DFT results

| compound | space group | system | theory | result | experiment |
|---|---|---|---|---|---|
| TeO$_{3}$ | R$\bar{3}$c | element: Te | a learned potential, harmonic, on a structure that the potential relaxed and DFT didn't | MLIP-predicted lowest ω$_{opt}$(Γ) (< 0 if imaginary) 235 1/cm; MLIP highest zone-center phonon frequency without the non-analytical correction 900 1/cm; MLIP-predicted frequency of the softest cell-doubling mode (negative for an unstable mode) 98 1/cm; imaginary soft-mode frequency from an ML potential (most negative value, 0 if none) 0 1/cm; phonon ω$_{max}$ (MLIP) 943 1/cm; first moment of the normalised phonon DOS from a machine-learned potential 443 1/cm | - |
| HgTe$_{2}$O$_{5}$ | P2$_{1}$ | - | a learned potential, harmonic, on a structure that the potential relaxed and DFT didn't | MLIP-predicted lowest ω$_{opt}$(Γ) (< 0 if imaginary) 40 1/cm; MLIP highest zone-center phonon frequency without the non-analytical correction 790 1/cm; MLIP-predicted frequency of the softest cell-doubling mode (negative for an unstable mode) 24 1/cm; imaginary soft-mode frequency from an ML potential (most negative value, 0 if none) 0 1/cm; phonon ω$_{max}$ (MLIP) 833 1/cm; first moment of the normalised phonon DOS from a machine-learned potential 308 1/cm | - |
| CoNbP$_{2}$ | P6$_{3}$/mmc | element: Co, at: M | PET-OMAD, harmonic (on a structure that the potential relaxed and DFT didn't) | MLIP-predicted lowest ω$_{opt}$(Γ) (< 0 if imaginary) 127 1/cm; MLIP highest zone-center phonon frequency without the non-analytical correction 368 1/cm; MLIP-predicted frequency of the softest cell-doubling mode (negative for an unstable mode) 70 1/cm; imaginary soft-mode frequency from an ML potential (most negative value, 0 if none) 0 1/cm; phonon ω$_{max}$ (MLIP) 391 1/cm; first moment of the normalised phonon DOS from a machine-learned potential 258 1/cm | - |
| CuYTl$_{2}$Te$_{3}$ | R3m | element: Cu | PET-OMAD, harmonic (on a structure that the potential relaxed and DFT didn't) | MLIP-predicted lowest ω$_{opt}$(Γ) (< 0 if imaginary) 35 1/cm; MLIP highest zone-center phonon frequency without the non-analytical correction 197 1/cm; MLIP-predicted frequency of the softest cell-doubling mode (negative for an unstable mode) 20 1/cm; imaginary soft-mode frequency from an ML potential (most negative value, 0 if none) 0 1/cm; phonon ω$_{max}$ (MLIP) 210 1/cm; first moment of the normalised phonon DOS from a machine-learned potential 87 1/cm | - |
| KSiB$_{5}$ | Pnma | - | a learned potential, harmonic, on a structure that the potential relaxed and DFT didn't | MLIP-predicted lowest ω$_{opt}$(Γ) (< 0 if imaginary) 117 1/cm; MLIP highest zone-center phonon frequency without the non-analytical correction 1137 1/cm; MLIP-predicted frequency of the softest cell-doubling mode (negative for an unstable mode) 91 1/cm; imaginary soft-mode frequency from an ML potential (most negative value, 0 if none) 0 1/cm; phonon ω$_{max}$ (MLIP) 1137 1/cm; first moment of the normalised phonon DOS from a machine-learned potential 536 1/cm | - |
| NH$_{3}$OF$_{4}$ | R3 | - | a learned potential, harmonic, on a structure that the potential relaxed and DFT didn't | MLIP-predicted lowest ω$_{opt}$(Γ) (< 0 if imaginary) 59 1/cm; MLIP highest zone-center phonon frequency without the non-analytical correction 3153 1/cm; MLIP-predicted frequency of the softest cell-doubling mode (negative for an unstable mode) 7 1/cm; phonon ω$_{max}$ (MLIP) 3181 1/cm | - |
| Cs$_{6}$Te$_{2}$F | Fm$\bar{3}$m | element: Cs | PET-OMAD, harmonic (on a structure that the potential relaxed and DFT didn't) | MLIP-predicted lowest ω$_{opt}$(Γ) (< 0 if imaginary) -17 1/cm; MLIP highest zone-center phonon frequency without the non-analytical correction 120 1/cm; MLIP-predicted frequency of the softest cell-doubling mode (negative for an unstable mode) -42 1/cm; imaginary soft-mode frequency from an ML potential (most negative value, 0 if none) -42 1/cm; phonon ω$_{max}$ (MLIP) 135 1/cm | - |
| LaTc2Ga2C | P4/mmm | at: A | a learned potential, harmonic, on a structure that the potential relaxed and DFT didn't | MLIP-predicted lowest ω$_{opt}$(Γ) (< 0 if imaginary) 127 1/cm; MLIP highest zone-center phonon frequency without the non-analytical correction 498 1/cm; MLIP-predicted frequency of the softest cell-doubling mode (negative for an unstable mode) -99 1/cm; imaginary soft-mode frequency from an ML potential (most negative value, 0 if none) -99 1/cm; phonon ω$_{max}$ (MLIP) 704 1/cm; minimum A-point phonon frequency (MLIP, imaginary modes given as negative) -99 1/cm | - |
| Al$_{2}$Y$_{2}$Ca | Cmmm | element: Ca | PET-MAD, harmonic (on a structure that the potential relaxed and DFT didn't) | MLIP-predicted lowest ω$_{opt}$(Γ) (< 0 if imaginary) 110 1/cm; MLIP highest zone-center phonon frequency without the non-analytical correction 345 1/cm; MLIP-predicted frequency of the softest cell-doubling mode (negative for an unstable mode) 47 1/cm; imaginary soft-mode frequency from an ML potential (most negative value, 0 if none) 0 1/cm; phonon ω$_{max}$ (MLIP) 345 1/cm; first moment of the normalised phonon DOS from a machine-learned potential 168 1/cm | - |
| NaKI$_{2}$O$_{6}$ | Pc | element: K | a learned potential, harmonic, on a structure that the potential relaxed and DFT didn't | MLIP-predicted lowest ω$_{opt}$(Γ) (< 0 if imaginary) 7 1/cm; MLIP highest zone-center phonon frequency without the non-analytical correction 826 1/cm; MLIP-predicted frequency of the softest cell-doubling mode (negative for an unstable mode) -10 1/cm; phonon ω$_{max}$ (MLIP) 853 1/cm | - |
| Mo$_{3}$InTe$_{3}$ | P6$_{3}$/m | element: Te | a learned potential, harmonic, on a structure that the potential relaxed and DFT didn't | MLIP-predicted lowest ω$_{opt}$(Γ) (< 0 if imaginary) 43 1/cm; MLIP highest zone-center phonon frequency without the non-analytical correction 271 1/cm; MLIP-predicted frequency of the softest cell-doubling mode (negative for an unstable mode) 24 1/cm; imaginary soft-mode frequency from an ML potential (most negative value, 0 if none) 0 1/cm; phonon ω$_{max}$ (MLIP) 279 1/cm; first moment of the normalised phonon DOS from a machine-learned potential 144 1/cm | - |
| OsMgGdH$_{6}$ | F$\bar{4}$3m | element: H | a learned potential, harmonic, on a structure that the potential relaxed and DFT didn't | MLIP-predicted lowest ω$_{opt}$(Γ) (< 0 if imaginary) 129 1/cm; MLIP highest zone-center phonon frequency without the non-analytical correction 1858 1/cm; MLIP-predicted frequency of the softest cell-doubling mode (negative for an unstable mode) 64 1/cm; imaginary soft-mode frequency from an ML potential (most negative value, 0 if none) 0 1/cm; phonon ω$_{max}$ (MLIP) 1858 1/cm; first moment of the normalised phonon DOS from a machine-learned potential 744 1/cm | - |
| Co$_{2}$NaP$_{2}$ | I4/mmm | - | a learned potential, harmonic, on a structure that the potential relaxed and DFT didn't | MLIP-predicted lowest ω$_{opt}$(Γ) (< 0 if imaginary) 149 1/cm; MLIP highest zone-center phonon frequency without the non-analytical correction 387 1/cm; MLIP-predicted frequency of the softest cell-doubling mode (negative for an unstable mode) 42 1/cm; imaginary soft-mode frequency from an ML potential (most negative value, 0 if none) 0 1/cm; phonon ω$_{max}$ (MLIP) 400 1/cm; first moment of the normalised phonon DOS from a machine-learned potential 246 1/cm | - |
| Sn$_{2}$Na$_{2}$O$_{3}$ | I2$_{1}$3 | element: Na | a learned potential, harmonic, on a structure that the potential relaxed and DFT didn't | MLIP-predicted lowest ω$_{opt}$(Γ) (< 0 if imaginary) 73 1/cm; MLIP highest zone-center phonon frequency without the non-analytical correction 638 1/cm; MLIP-predicted frequency of the softest cell-doubling mode (negative for an unstable mode) 39 1/cm; imaginary soft-mode frequency from an ML potential (most negative value, 0 if none) 0 1/cm; phonon ω$_{max}$ (MLIP) 712 1/cm; first moment of the normalised phonon DOS from a machine-learned potential 227 1/cm | - |
| Rh$_{2}$NaAs$_{2}$ | I4/mmm | element: Na | PET-MAD, harmonic, on a structure that the potential relaxed and DFT didn't | MLIP-predicted lowest ω$_{opt}$(Γ) (< 0 if imaginary) 108 1/cm; MLIP highest zone-center phonon frequency without the non-analytical correction 254 1/cm; MLIP-predicted frequency of the softest cell-doubling mode (negative for an unstable mode) 13 1/cm; imaginary soft-mode frequency from an ML potential (most negative value, 0 if none) 0 1/cm; phonon ω$_{max}$ (MLIP) 263 1/cm; first moment of the normalised phonon DOS from a machine-learned potential 156 1/cm | - |
| CF$_{7}$Cl | Cm | - | PET-MAD, harmonic, on a structure that the potential relaxed and DFT didn't | MLIP-predicted lowest ω$_{opt}$(Γ) (< 0 if imaginary) 34 1/cm; MLIP highest zone-center phonon frequency without the non-analytical correction 1236 1/cm; MLIP-predicted frequency of the softest cell-doubling mode (negative for an unstable mode) -2 1/cm; phonon ω$_{max}$ (MLIP) 1260 1/cm | - |
| Pb$_{2}$AuPd | P$\bar{3}$m1 | - | PET-OMAD, harmonic, on a structure that the potential relaxed and DFT didn't | MLIP-predicted lowest ω$_{opt}$(Γ) (< 0 if imaginary) 67 1/cm; MLIP highest zone-center phonon frequency without the non-analytical correction 167 1/cm; MLIP-predicted frequency of the softest cell-doubling mode (negative for an unstable mode) 30 1/cm; imaginary soft-mode frequency from an ML potential (most negative value, 0 if none) 0 1/cm; phonon ω$_{max}$ (MLIP) 172 1/cm; first moment of the normalised phonon DOS from a machine-learned potential 82 1/cm | - |
| TaH | P4/nmm | element: H | PET-OMat, harmonic (on a structure that the potential relaxed and DFT didn't) | MLIP-predicted lowest ω$_{opt}$(Γ) (< 0 if imaginary) 141 1/cm; MLIP highest zone-center phonon frequency without the non-analytical correction 1255 1/cm; MLIP-predicted frequency of the softest cell-doubling mode (negative for an unstable mode) 78 1/cm; imaginary soft-mode frequency from an ML potential (most negative value, 0 if none) 0 1/cm; phonon ω$_{max}$ (MLIP) 1280 1/cm; first moment of the normalised phonon DOS from a machine-learned potential 658 1/cm | - |
| InLa$_{2}$ | Cmmm | - | PET-OMat, harmonic, on a structure that the potential relaxed and DFT didn't | MLIP-predicted lowest ω$_{opt}$(Γ) (< 0 if imaginary) -22 1/cm; MLIP highest zone-center phonon frequency without the non-analytical correction 106 1/cm; MLIP-predicted frequency of the softest cell-doubling mode (negative for an unstable mode) -79 1/cm; imaginary soft-mode frequency from an ML potential (most negative value, 0 if none) -79 1/cm; phonon ω$_{max}$ (MLIP) 106 1/cm | - |
| ZnLiSiPN$_{4}$ | I$\bar{4}$ | element: N | a learned potential, harmonic, on a structure that the potential relaxed and DFT didn't | MLIP-predicted lowest ω$_{opt}$(Γ) (< 0 if imaginary) 213 1/cm; MLIP highest zone-center phonon frequency without the non-analytical correction 997 1/cm; MLIP-predicted frequency of the softest cell-doubling mode (negative for an unstable mode) 135 1/cm; imaginary soft-mode frequency from an ML potential (most negative value, 0 if none) 0 1/cm; phonon ω$_{max}$ (MLIP) 1157 1/cm; first moment of the normalised phonon DOS from a machine-learned potential 553 1/cm | - |
| CdZr | P4/mmm | - | PET-OMAD, harmonic (on a structure that the potential relaxed and DFT didn't) | MLIP-predicted lowest ω$_{opt}$(Γ) (< 0 if imaginary) 131 1/cm; MLIP highest zone-center phonon frequency without the non-analytical correction 179 1/cm; MLIP-predicted frequency of the softest cell-doubling mode (negative for an unstable mode) 70 1/cm; imaginary soft-mode frequency from an ML potential (most negative value, 0 if none) 0 1/cm; phonon ω$_{max}$ (MLIP) 195 1/cm; first moment of the normalised phonon DOS from a machine-learned potential 118 1/cm | - |
| ScNaRb$_{2}$F$_{6}$ | Fm$\bar{3}$m | - | PET-MAD, harmonic (on a structure that the potential relaxed and DFT didn't) | MLIP-predicted lowest ω$_{opt}$(Γ) (< 0 if imaginary) 50 1/cm; MLIP highest zone-center phonon frequency without the non-analytical correction 516 1/cm; MLIP-predicted frequency of the softest cell-doubling mode (negative for an unstable mode) 53 1/cm; imaginary soft-mode frequency from an ML potential (most negative value, 0 if none) 0 1/cm; phonon ω$_{max}$ (MLIP) 554 1/cm; first moment of the normalised phonon DOS from a machine-learned potential 212 1/cm | - |
| In$_{3}$TlAu$_{3}$La | Pmm2 | element: La | a learned potential, harmonic, on a structure that the potential relaxed and DFT didn't | MLIP-predicted lowest ω$_{opt}$(Γ) (< 0 if imaginary) 30 1/cm; MLIP highest zone-center phonon frequency without the non-analytical correction 169 1/cm; MLIP-predicted frequency of the softest cell-doubling mode (negative for an unstable mode) 19 1/cm; imaginary soft-mode frequency from an ML potential (most negative value, 0 if none) 0 1/cm; phonon ω$_{max}$ (MLIP) 185 1/cm; first moment of the normalised phonon DOS from a machine-learned potential 95 1/cm | - |
| Ca$_{4}$SiO$_{6}$ | R$\bar{3}$c | element: Ca | a learned potential, harmonic, on a structure that the potential relaxed and DFT didn't | MLIP-predicted lowest ω$_{opt}$(Γ) (< 0 if imaginary) 123 1/cm; MLIP highest zone-center phonon frequency without the non-analytical correction 664 1/cm; MLIP-predicted frequency of the softest cell-doubling mode (negative for an unstable mode) 97 1/cm; imaginary soft-mode frequency from an ML potential (most negative value, 0 if none) 0 1/cm; phonon ω$_{max}$ (MLIP) 775 1/cm; first moment of the normalised phonon DOS from a machine-learned potential 371 1/cm | - |
| MoO$_{3}$ | Pnma | - | a learned potential, harmonic, on a structure that the potential relaxed and DFT didn't | MLIP-predicted lowest ω$_{opt}$(Γ) (< 0 if imaginary) -177 1/cm; MLIP highest zone-center phonon frequency without the non-analytical correction 1020 1/cm; MLIP-predicted frequency of the softest cell-doubling mode (negative for an unstable mode) -177 1/cm; imaginary soft-mode frequency from an ML potential (most negative value, 0 if none) -177 1/cm; phonon ω$_{max}$ (MLIP) 1023 1/cm | MoO3 (orthorhombic alpha, Pnma): highest zone-centre phonon = 996 cm⁻¹ (300 K, micro-Raman) |
| Ir$_{2}$YLaH$_{4}$ | Amm2 | element: H | PET-MAD, harmonic (on a structure that the potential relaxed and DFT didn't) | MLIP-predicted lowest ω$_{opt}$(Γ) (< 0 if imaginary) 93 1/cm; MLIP highest zone-center phonon frequency without the non-analytical correction 1817 1/cm; MLIP-predicted frequency of the softest cell-doubling mode (negative for an unstable mode) 46 1/cm; imaginary soft-mode frequency from an ML potential (most negative value, 0 if none) 0 1/cm; phonon ω$_{max}$ (MLIP) 1846 1/cm; first moment of the normalised phonon DOS from a machine-learned potential 638 1/cm | - |
| RbSrBeF5 | P3m1 | - | a learned potential, harmonic, on a structure that the potential relaxed and DFT didn't | MLIP-predicted lowest ω$_{opt}$(Γ) (< 0 if imaginary) 75 1/cm; MLIP highest zone-center phonon frequency without the non-analytical correction 930 1/cm; MLIP-predicted frequency of the softest cell-doubling mode (negative for an unstable mode) 52 1/cm; imaginary soft-mode frequency from an ML potential (most negative value, 0 if none) 0 1/cm; phonon ω$_{max}$ (MLIP) 992 1/cm; first moment of the normalised phonon DOS from a machine-learned potential 294 1/cm | - |
| Zr8Ti2Sb7 | P-31m | - | a learned potential, harmonic, on a structure that the potential relaxed and DFT didn't | MLIP-predicted lowest ω$_{opt}$(Γ) (< 0 if imaginary) 74 1/cm; MLIP highest zone-center phonon frequency without the non-analytical correction 266 1/cm; MLIP-predicted frequency of the softest cell-doubling mode (negative for an unstable mode) 48 1/cm; imaginary soft-mode frequency from an ML potential (most negative value, 0 if none) 0 1/cm; phonon ω$_{max}$ (MLIP) 266 1/cm; first moment of the normalised phonon DOS from a machine-learned potential 158 1/cm | - |
| Be$_{3}$SrP$_{3}$ | Pm$\bar{3}$n | element: Sr | a learned potential, harmonic, on a structure that the potential relaxed and DFT didn't | MLIP-predicted lowest ω$_{opt}$(Γ) (< 0 if imaginary) 64 1/cm; MLIP highest zone-center phonon frequency without the non-analytical correction 644 1/cm; MLIP-predicted frequency of the softest cell-doubling mode (negative for an unstable mode) 57 1/cm; imaginary soft-mode frequency from an ML potential (most negative value, 0 if none) -103 1/cm; phonon ω$_{max}$ (MLIP) 644 1/cm | - |
| Ni$_{3}$N | R$\bar{3}$c | - | PET-MAD, harmonic (on a structure that the potential relaxed and DFT didn't) | MLIP-predicted lowest ω$_{opt}$(Γ) (< 0 if imaginary) 127 1/cm; MLIP highest zone-center phonon frequency without the non-analytical correction 628 1/cm; MLIP-predicted frequency of the softest cell-doubling mode (negative for an unstable mode) 97 1/cm; imaginary soft-mode frequency from an ML potential (most negative value, 0 if none) 0 1/cm; phonon ω$_{max}$ (MLIP) 636 1/cm; first moment of the normalised phonon DOS from a machine-learned potential 282 1/cm | - |
| NiCoTa$_{2}$H$_{4}$ | Amm2 | element: H | a learned potential, harmonic, on a structure that the potential relaxed and DFT didn't | MLIP-predicted lowest ω$_{opt}$(Γ) (< 0 if imaginary) 100 1/cm; MLIP highest zone-center phonon frequency without the non-analytical correction 1454 1/cm; MLIP-predicted frequency of the softest cell-doubling mode (negative for an unstable mode) 45 1/cm; imaginary soft-mode frequency from an ML potential (most negative value, 0 if none) 0 1/cm; phonon ω$_{max}$ (MLIP) 1468 1/cm; first moment of the normalised phonon DOS from a machine-learned potential 740 1/cm | - |
| AcAu3 | Fm-3m | - | PET-OMat, harmonic (on a structure that the potential relaxed and DFT didn't) | MLIP-predicted lowest ω$_{opt}$(Γ) (< 0 if imaginary) 40 1/cm; MLIP highest zone-center phonon frequency without the non-analytical correction 99 1/cm; MLIP-predicted frequency of the softest cell-doubling mode (negative for an unstable mode) -32 1/cm; imaginary soft-mode frequency from an ML potential (most negative value, 0 if none) -32 1/cm; phonon ω$_{max}$ (MLIP) 102 1/cm | - |